DFT results

formula, symmetry, theory, formation energy [eV per atom], experimental value
C5H12O4, I-4, rVV10, -0.53, formation enthalpy -920.5 kJ/mol (combustion calorimetry)